DFT results

According to DFT (PBEsol), rock-salt ZrN [Fm-3m] (+3.6% biaxial strain in the (001) plane, other dimensions held) has a basal-plane ρe-ph at room temperature of 18.55 micro-ohm cm, a 300 K lattice-scattering resistivity along c of 13.14 micro-ohm cm, an electron-phonon coupling constant λ of 0.869 and an electron MFP at room temperature of 4.392 nm. Measurements on unstrained ZrN (Fm-3m) find a resistivity of 13.5 μΩ cm (298 K, conductivity) and an electron–phonon coupling constant of 0.627 (by McMillan's formula from the critical temperature). Measurements on unstrained ZrN (fcc, Fm-3m) find a resistivity of 21 μΩ cm.
According to DFT (PBEsol), MoSi2-type Ti2Pd [#139] has a basal-plane ρe-ph at room temperature of 13.85 micro-ohm cm, a 300 K lattice-scattering resistivity along c of 18.00 micro-ohm cm, an electron-phonon coupling constant λ of 0.284 and an electron MFP at room temperature of 7.991 nm.
According to r2SCAN meta-GGA, hexagonal ReB2 (uniaxially strained by +0.5% along [0001]) has a basal-plane ρe-ph at room temperature of 12.92 micro-ohm cm, a 300 K lattice-scattering resistivity along c of 3.050 micro-ohm cm, an electron-phonon coupling constant λ of 0.234 and an electron MFP at room temperature of 17.24 nm.
At the DFT (PBEsol) level, C1 Nb1 Ta1 [#156] ((1,1) superlattice) shows a basal-plane ρe-ph at room temperature of 22.55 micro-ohm cm, a 300 K lattice-scattering resistivity along c of 18.68 micro-ohm cm, an electron-phonon coupling constant λ of 0.175 and an electron MFP at room temperature of 14.82 nm.
According to DFT (PBEsol), Al3 Pt2 [#164] (uniaxially strained by -0.5% along [0001]) has a basal-plane ρe-ph at room temperature of 5.230 micro-ohm cm, a 300 K lattice-scattering resistivity along c of 9.237 micro-ohm cm, an electron-phonon coupling constant λ of 0.167 and an electron MFP at room temperature of 29.59 nm.
At the r2SCAN meta-GGA level, C1 V2 [#164] shows a basal-plane ρe-ph at room temperature of 24.34 micro-ohm cm, a 300 K lattice-scattering resistivity along c of 20.27 micro-ohm cm, an electron-phonon coupling constant λ of 0.169 and an electron MFP at room temperature of 11.14 nm.
According to r2SCAN meta-GGA, Ag1 Al1 Cu1 Nb1 [#99] has a basal-plane ρe-ph at room temperature of 9.185 micro-ohm cm, a 300 K lattice-scattering resistivity along c of 15.78 micro-ohm cm and an electron MFP at room temperature of 14.45 nm.
According to DFT (PBEsol), rutile IrO2 (4.5 GPa) has a basal-plane ρe-ph at room temperature of 6.630 micro-ohm cm, a 300 K lattice-scattering resistivity along c of 10.82 micro-ohm cm, an electron-phonon coupling constant λ of 0.155 and an electron MFP at room temperature of 16.91 nm. As measured, IrO2 (rutile, P42/mnm) at ambient pressure has a resistivity of 28 μΩ cm (single crystal, in the basal plane, 300 K, resistivity) and a resistivity of 49 μΩ cm (single crystal, along c, 300 K, resistivity).
According to r2SCAN meta-GGA, HfWC [P3m1] (remark: doubtful) has a basal-plane ρe-ph at room temperature of 89.58 micro-ohm cm, a 300 K lattice-scattering resistivity along c of 89.35 micro-ohm cm, an electron-phonon coupling constant λ of 0.203 and an electron MFP at room temperature of 6.838 nm.
According to r2SCAN meta-GGA, C1 V1 Zr1 [#160] has a basal-plane ρe-ph at room temperature of 37.40 micro-ohm cm, a 300 K lattice-scattering resistivity along c of 35.59 micro-ohm cm, an electron-phonon coupling constant λ of 0.604 and an electron MFP at room temperature of 2.905 nm.
According to DFT (PBEsol), Cu2Al3 [P-3m1] (-1% biaxial strain in the (0001) plane) has a basal-plane ρe-ph at room temperature of 6.323 micro-ohm cm, a 300 K lattice-scattering resistivity along c of 8.032 micro-ohm cm, an electron-phonon coupling constant λ of 0.233 and an electron MFP at room temperature of 20.97 nm.
At the r2SCAN meta-GGA level, fcc Cu ((001) biaxial strain, ε∥ = -2.25%, ε⊥ = 0) shows a basal-plane ρe-ph at room temperature of 1.515 micro-ohm cm, a 300 K lattice-scattering resistivity along c of 1.508 micro-ohm cm, an electron-phonon coupling constant λ of 0.114 and an electron MFP at room temperature of 43.73 nm. When unstrained Cu (Fm-3m) is measured, the resistivity is 1.69 μΩ cm (293 K, pure) and the electron–phonon coupling constant is 0.08 (femtosecond pump-probe reflectivity). When unstrained Cu (cubic, Fm-3m) is measured, the resistivity is 1.68 μΩ cm (293 K).